Simulation summary

At the DFT-PBE level, orthorhombic Al4CuIrRu2 (space group Pmmm) ((100) in-plane biaxial strain of +0.75%) shows a volume of 13.7 Å³/atom.
At the DFT-PBE level, cubic TiO2 (space group Fd-3m) shows a volume of 24.8 Å³/atom. In experiments on TiO2 (P42/mnm), the volume is 10.39 Å³/atom (300 K, diffraction).
According to DFT-PBEsol, rhombohedral ordered Zr0.5Ti0.5N (space group R-3m) ((0001) in-plane biaxial strain of +1.6%) has a volume of 10.8 Å³/atom.
According to PET-MAD-S 1.6 (machine-learned potential), tetragonal Al6WNb (space group P4/mmm) has a volume of 15.2 Å³/atom.
At the DFT-PBEsol level, tetragonal NbZrHf2O8 (space group P-4m2) ((001) in-plane biaxial strain of +1.2%) shows a volume of 10.9 Å³/atom.
At the DFT-PBEsol level, Sc3Ti2N3O4 (space group Immm) shows a volume of 11.1 Å³/atom.
At the DFT-PBEsol level, monoclinic Al4Co3 (space group C2/m) shows a volume of 12.4 Å³/atom.
At the SevenNet-0 (machine-learned potential) level, monoclinic SiCO4 (space group P2) ((001) in-plane biaxial strain of +3%) shows a volume of 10.4 Å³/atom.